Simulation summary

At the optB88-vdW level, a sheet of Hf2ZrSe3Te3 (Cm) (2 layers) shows an electronic DOS in a window of about ±0.2 eV centered on the Fermi energy of 0.141 states/eV per atom.

According to PBE, ordered Cd0.5Zn0.5Te(11-20) (#160) (4.5 Å slab) has an IP of 5.4 eV.

According to HSE06@PBE, a two-dimensional structure of ordered SnSe1.25S0.75 (#8) (2L) has a calculated electronic band gap of 1.4 eV.

According to PBE, cubic barium fluoride(111) (#225) (3.6 Å slab) has an IP of 7.1 eV.

At the PBE level, indium(I) iodide(001) (#63) (11.7 Å slab) shows an EA of 3.5 eV.

At the MACE-MPA-0 (machine-learned potential) level, ScInO3 (#161) shows a ΔH_f of -2.7 eV per atom.

According to PBE0@PBE, a neutral sulfur vacancy (V(S)) (site 2 of 5) in ordered Hg0.4Zn0.6S (#8) (30 atoms/cell) has a calculated widest gap in the density of states around E_F of 2.105 eV and a calculated electronic gap between occupied and empty levels of 2.105 eV.

At the PET-OMat-S (machine-learned potential) level, GaAlAsSb (#160) shows an average volume per atom of 27 Å³/atom.

According to PBEsol, FeNiB2(010) (#31) (5.1 Å slab) has a surface energy per unit area of 2.8 J/m^2.

At the r2SCAN+rVV10 level, a neutral selenium vacancy (V(Se)) (site 3 of 4) in Sn3PtSe8 (#164) (36-site supercell, all Δμ = 0 relative to the elemental phases) shows an E_f of 2.3 eV.

At the WC level, a neutral native gallium interstitial (Ga(i)) in ordered Ga0.5Al0.5N (#156) (36 atoms/cell) shows a net spin magnetisation per cell of 1 μ_B and a highest spin moment of any atom of 0.136 μ_B.

At the LAK level, vacancy-ordered double perovskite cesium hexaiodostannate(111) (20.9 Å slab) shows an EA of 5.1 eV.

At the r2SCAN level, Na3As-type sodium phosphide(0001) (4.4 Å slab) shows a calculated lowest direct band-gap energy E_dir of 0.772 eV.

According to r2SCAN, a two-dimensional structure of chromium silicon telluride (#148) (1-layer slab) has an EA of 4.3 eV.

At the HSE06@PBE level, ordered In0.5Ga0.5N(100) (#31) (6.7 Å slab) shows a calculated electronic band gap of 1.9 eV. In experiments on In0.5Ga0.5N (alloy, wurtzite, P63mc), the band gap is 1.75 eV (film, 295 K, optical absorption).

According to optB88-vdW, TiMoSi2(110) (#11) (9.2 Å slab) has an electronic DOS in a window of about ±0.2 eV centered on the Fermi energy of 0.619 states/eV per atom.

According to MACE-MPA-0 (machine-learned potential), Ge2SnN4 (#6) has an average volume per atom of 14 Å³/atom.

At the PBEsol level, a neutral tungsten vacancy (V(W)) in WMo2C3 (#187) (24 atoms/cell) shows an electronic DOS in a window of about ±0.4 eV centered on the Fermi energy of 0.299 states/eV per atom.

At the LDA level, a neutral lithium vacancy (V(Li)) (next to 4 N) in Li6FeNiN4 (#23) (24 atoms/cell) shows an electronic DOS in a window of about ±0.4 eV centered on the Fermi energy of 0.301 states/eV per atom, a spin polarization around the Fermi energy of 17.16 %, a net spin magnetisation per cell of 2.873 μ_B and a highest spin moment of any atom of 1.118 μ_B.

At the RPBE level, substitutional phosphorus on the arsenic site (P(As)) (site 3 of 3) in ordered GaAs0.5Sb0.5 (#156) (1 out of 9) (remark: doubtful: it includes the strain energy of another functional's geometry) shows a substitution energy E_sub of 0.1 eV.

At the PBEsol level, chalcopyrite silver thiogallate(110) (#122) (14.0 Å slab) shows a calculated lowest direct band-gap energy E_dir of 1.501 eV. When bulk AgGaS2 (I-42d) is measured, the band gap is 2.62 eV (298 K).

According to PW91, ordered Sn0.5Ge0.25Si0.25(11-20) (#160) (4.2 Å slab, dangling bonds saturated with H) has a calculated electronic band gap of 1.7 eV.

At the PBE level, a neutral germanium vacancy (V(Ge)) in GeC7 (#215) (64-atom cell, Ge-rich growth conditions) shows an E_f of 2.4 eV.

At the PBEsol level, RhNiAs(100) (#129) (5.3 Å slab) shows a calculated electronic band gap of 0.0 eV.

According to PBEsol, TaNbCo3Ga (P-6m2) has an electronic DOS in a window of about ±0.4 eV centered on the Fermi energy of 1.292 states/eV per atom.

According to PBEsol+D3, Cd2ZnS2Se(100) (#119) (8.1 Å slab) (remark: doubtful: it includes the strain energy of another functional's geometry) has a surface energy per unit area of 0.6 J/m^2.

According to PBEsol, titanium(110) (#225) (4.3 Å slab) has an electronic DOS in a window of about ±0.2 eV centered on the Fermi energy of 1.494 states/eV per atom.

According to LDA, Ti substituting for In in InSb (Cmc21) (under +3.6% of biaxial strain in the (11-20) plane, 25% Ti) has a calculated electronic gap between occupied and empty levels of 0.000 eV.

At the HSE06 level, GeSc2Se2Te2(100) (#44) (8.5 Å slab) shows a calculated electronic band gap of 1.1 eV.

At the HSE06@PBE level, InAlPSb (R3m) shows a calculated electronic band gap of 0.7 eV.

At the PBE level, the neutral fluorine interstitial (F(i)) in Cd2Hg3Se2Te3 (#8) (30 atoms/cell) shows a maximum change in position of a host atom of 0.326 angstrom.

According to r2SCAN, Mg2SnS3(10-10) (#164) (16.4 Å slab) has an EA of 2.9 eV.